Computed values

Within rSCAN, Al6PAs3Sb2 in P3m1 is found to have a theoretical lowest direct band-gap energy E_dir of 0.751 eV.
BiAsPI in P3m1 (cell parameters taken from BiSbPI) was studied in DFT-LDA, where its D(E) averaged from about 0.4 eV below to about 0.4 eV above EF equals 0.432 states/eV per atom.
SnGe2O6 in C222 (at a pressure of 2.5 GPa) was studied in SCAN, where its volume per atom equals 18 Å³/atom.
An ultrathin sheet of ordered Mo0.25W0.75Se2 (+2% in-plane biaxial strain) was studied in Stillinger-Weber (force field), where its total energy per atom referenced to zero strain equals 11.29 meV/atom and its mean in-plane stress (σxx + σyy)/2 (negative in compression) equals 2.772 N/m.
neodymium iridate in Fd-3m was studied in DFT (PBE), where its maximum site-projected spin moment equals 2.811 μB. Experimentally, it has an ordered moment of 2.4 μB (pyrochlore, powder, for Nd, neutron scattering).
Ru3Nb3CN5 in P4mm was studied in r2SCAN meta-GGA, where its D(E) averaged from about 0.4 eV below to about 0.4 eV above EF equals 0.443 states/eV per atom, its spin polarisation of the electronic states near the Fermi level equals -14.84 % and its maximum site-projected spin moment equals 0.446 μB.
Within r2SCAN meta-GGA, rhombohedral lithium nickelate is found to have a magnetic moment of 0.2 μ_B/atom.
Within PET-OMat-S (machine-learned potential), Hf3NbO8 in Amm2 is found to have a G_VRH of 64.76 GPa, a Hill-averaged Young's modulus of 172.4 GPa, an isotropic Poisson ratio (VRH) of 0.331, a polycrystalline P-wave velocity of 5.223 km/s, a polycrystalline transverse sound velocity of 2.627 km/s and a θD from elastic constants of 392.6 K.
2H-CuAlO2 in P63/mmc (-3.6% biaxial strain in the (0001) plane, other dimensions held) was studied in r2SCAN meta-GGA, where its lowest q = 0 optical phonon frequency ν_opt (minus sign if imaginary) equals 72.58 cm-1.
Ni3Si5As in P3m1 was studied in SevenNet-0 (machine-learned potential) (remark: without LO-TO splitting), where its maximum zone-center phonon frequency (no LO-TO splitting) equals 381 cm-1.
Within revPBE, YZnIn in Imma is found to have a D(E) averaged from about 0.2 eV below to about 0.2 eV above EF of 0.823 states/eV per atom.
Within DFT (PBE), AuHgPb8 in C222 (-1.5% (010) biaxial strain) is found to have a maximum first-shell Hg–neighbour separation r_max of 3.192 Å and a lattice strain perpendicular to the (010) planes of 2.067 %.
Within DFT (PBEsol), CdZnO2 in P3m1 is found to have a volume per atom of 14 Å³/atom.
ordered CdS0.5Se0.5 in R3m (+1% (0001) biaxial strain) was studied in SevenNet-0+D3(BJ) (machine-learned potential), where its lowest q = 0 optical phonon frequency ν_opt (minus sign if imaginary) equals 36.75 cm-1.
Within MACE-MPA-0 (machine-learned potential), LMP in Fdd2 (remark: not the ground state) is found to have a volume per atom of 11 Å³/atom. Experimentally, LiMnPO4 (Pnma) has a volume of 10.81 Å³/atom (diffraction).
Pb2SnSe3 in I4/mmm (at a pressure of 2 GPa) was studied in DFT (PBEsol), where its ΔV/V equals -3.337 %.
ScTaO4 in Cmc21 was studied in PW91, where its conduction-band effective mass equals 2.10 m_e.
Within revPBE, a sheet of MoSnSe4 is found to have a D(E) averaged from about 0.2 eV below to about 0.2 eV above EF of 0.556 states/eV per atom.
ReRu in P3m1 was studied in optB86b-vdW, where its D(E) averaged from about 0.2 eV below to about 0.2 eV above EF equals 0.758 states/eV per atom.
rutile vanadium dioxide was studied in DFT (PBEsol), where its bulk elastic modulus equals 248 GPa. Experimentally, VO2 (monoclinic M1, P21/c) has a bulk modulus of 194 GPa (single crystal, 300 K, single-crystal XRD equation of state).
ordered Mo0.25W0.75S2 in Imm2 ((001) biaxial strain, ε∥ = +1.6%, ε⊥ = 0) was studied in PBE+D3(BJ), where its mh* (harmonic average over directions) equals 0.687 m_e, its total energy per atom referenced to zero strain equals 4.047 meV/atom and its average in-plane stress (tensile positive) equals 2.409 GPa.
Within r2SCAN meta-GGA, ZrTaB2 in P4/mmm (cell parameters taken from ZrTaC2) is found to have a theoretical VBM–CBM gap of 0.0 eV.
Within DFT (PBE), SnSiGe2 in Pm (Pm order with 44% unlike pairs) is found to have a volume per atom of 26 Å³/atom.
Cr2CN in P-6m2 was studied in RPBE, where its D(E) averaged from about 0.2 eV below to about 0.2 eV above EF equals 0.481 states/eV per atom.